DFT results

crystal  symmetry  system  experiment  theory  remark  result
Fe2 Gd2 O3 Se2  #139  -  -  HSE06  doubtful  theoretical band gap 1.02 eV
intermetallic Pd7Al3  #12  (010) plane strained biaxially by -2.4%, remaining dimensions unchanged  -  HSE06  -  theoretical band gap 0.00 eV
beta-cristobalite SiO2  I-42d  -  SiO2 (P3221): shear modulus 44.1 GPa (single crystal, Hill average of measured single-crystal constants); SiO2 (amorphous, vitreous silica): Young's modulus 72 GPa  PBEsol+D3(BJ)  -  shear modulus (Hill average) 28.30 GPa; Young's modulus (Hill average) 61.02 GPa; elastic constant C11 79.02 GPa; elastic constant C12 -35.08 GPa; elastic constant C13 16.87 GPa
intermetallic Hf2WAl2Ga  #12  [001], [010] shear strain component = +6.75%  -  r2SCAN+SOC  -  density of states within about 0.2 eV of the Fermi level 0.572 states/eV per atom
Sr2Pt3AuSn4  P-4m2  -  -  SevenNet-l3i5 (machine-learned potential)  -  formation energy -0.75 eV per atom
zinc oxide (ZnO)  #156  +3.6% (0001) biaxial strain  unstrained ZnO (hexagonal, P63mc): electron mass 0.27 m_e (300 K)  r2SCAN  -  mean electron effective mass 0.18 electron masses
B7As3Sb4  R3  -2.4% biaxial strain in the (0001) plane  -  HSE06  -  lattice constant a 9.186 Å; lattice constant c 8.773 Å; density 6.119 g/cm³; mean distance to the nearest neighbour 2.099 Å; shortest distance from Sb to its first shell of neighbours 2.184 Å; longest distance from Sb to its first shell of neighbours 2.253 Å
C6H16O14  #2  pressure: 2 GPa  -  HSE06+D3  -  theoretical smallest direct gap 7.342 eV
C1 S2  #167  pressure: 1 GPa  -  HSE06+D3  -  volume 25.4 Å³ per atom
In4GaScSb6  Pmm2  -  -  vdW-DF  doubtful: the gap is so narrow that the bands may be inverted  mean electron effective mass 0.04 electron masses
Pb2SeBr2  R-3m  -1.2% uniaxial strain along [1-100]  -  rev-vdW-DF2  -  mean electron effective mass 0.26 electron masses
Ag8Pb  I4/mmm  -  -  HSE06  -  formation energy 0.02 eV per atom
MgLa3S  Pmmm  -  -  HSE06  -  density of states within about 0.2 eV of the Fermi level 0.703 states/eV per atom; shear modulus (Hill average) 14.67 GPa; Young's modulus (Hill average) 38.32 GPa; Poisson's ratio (Hill average) 0.306; longitudinal speed of sound in a polycrystal 3.345 km/s; transverse speed of sound in a polycrystal 1.770 km/s
Ga5 In1 Se3 Te3  #8  -0.5% (001) biaxial strain  -  M06-SX  -  theoretical band gap 1.76 eV
cadmium mercury magnesium selenide (CdHg3MgSe5)  #21  -  -  LDA  doubtful: it includes the strain energy of another functional's geometry  energy relative to the Imm2 order 1.166 meV/atom
Pb4Hf3O10  I4/mmm  -  -  r2SCAN  -  volume 14.6 Å³ per atom
manganese iron germanide (MnFeGe2)  #123  lattice fixed to that of MnFeSi2  -  r2SCAN  -  net magnetic moment 0.15 μB per atom
Al1 Ga1 S2 Te1  #25  [100], [001] shear strain component = +3%  -  HSE06  doubtful  mean electron effective mass 0.50 electron masses
TaTiVWS8  P2/m  -  -  rev-vdW-DF2  -  net magnetic moment 0.09 μB per atom
Al2 Cu1 I1 S3  #8  under uniaxial strain of +4.5% in the [100] direction, other dimensions fixed  -  HSE03  -  theoretical smallest direct gap 2.522 eV
yttrium carbide (Y4C3)  #220  pressure: 1.5 GPa  -  GW (G₀W₀@HSE06)  -  theoretical smallest direct gap 1.026 eV
As1 Cs1 Sb2 Zn4  #123  -  -  HSE06  -  density of states within about 0.2 eV of the Fermi level 0.083 states/eV per atom
titanium vanadium nitride (TiVN2)  #166  -  -  r2SCAN  -  lattice constant a 2.956 Å; lattice constant c 14.40 Å; density 5.800 g/cm³; mean distance to the nearest neighbour 2.083 Å; shortest distance from Ti to its first shell of neighbours 2.092 Å; longest distance from Ti to its first shell of neighbours 2.092 Å
rubidium barium phosphide (RbBaP)  #216  -  -  HSE06  -  theoretical band gap 1.61 eV